Compound  Space group  Case  Method  Remark  Result  lab value
CS2  P42/mnm  +2.25% biaxial strain in the (001) plane  HSE06+BSE  -  binding energy E_bind of the lowest momentum-direct exciton 2.850 eV; energy of the first bright exciton 3.340 eV  -
CeCoSb2  P4/nmm  +0.8% biaxial strain parallel to (110)  PBEsol  -  magnetization M 0.20 μ_B/atom  -
LuBiC3N6  R3  +1% biaxial strain parallel to (0001)  r²SCANh  -  calculated E_gap 3.94 eV  -
Cu2C3S3  P-1  external pressure of 6 GPa  r2SCAN  -  electronic DOS in a window of about ±0.4 eV centered on the Fermi energy 0.214 states/eV per atom  -
In2Al2NAs3  Amm2  -  HSE06  doubtful: the average over energy may be far from the value at the Fermi level itself, and can even change the other way  electronic DOS in a window of about ±0.2 eV centered on the Fermi energy 0.059 states/eV per atom  -
Cu2MnGeS4  I-42m  -  PBEsol  -  magnetization M 0.61 μ_B/atom  -
ScTe  P63/mmc  -0.75% biaxial strain parallel to (10-10)  r2SCAN  -  unit cell dimension c 13.65 Å; ρ 5.680 g/cm³; average nearest-neighbour interatomic distance 2.909 Å; shortest bond length from Te to its first coordination sphere 2.887 Å; longest Te–neighbour distance in the first coordination sphere 2.986 Å; (10-10) out-of-plane strain 0.816 %  unstrained ScTe (P63/mmc): a = 4.097, c = 13.602 Å (293 K, diffraction); unstrained ScTe (hexagonal, P63/mmc): density 5.65 g/cm³ (298 K)
Cs2NbO3F  I4mm  -  DSH  -  calculated E_gap 4.37 eV  -
In4PSb3  R3m  -1.5% [0001] uniaxial strain  PBEsol  -  mean atomic volume 32.0 Å³ per atom  -
FeCo3Ag  Cmcm  -  HSE06  -  electronic DOS in a window of about ±0.2 eV centered on the Fermi energy 0.313 states/eV per atom; spin polarization near the Fermi level -37.35 %; largest local magnetic moment (spin contribution) 3.297 μ_B  -
SnSHCl  R3m  -  optB86b-vdW  doubtful: it includes the strain energy of another functional's geometry  heat of formation -0.09 eV atom⁻¹  -
Ti3GeO  Pm-3m  on the lattice of Ti3PbO  PBEsol+DMFT  -  max. long-lived d moment (PM state) 0.605 μ_B; largest equal-time local magnetic moment of any d shell 1.704 μ_B; mass enhancement m*/m 1.679  -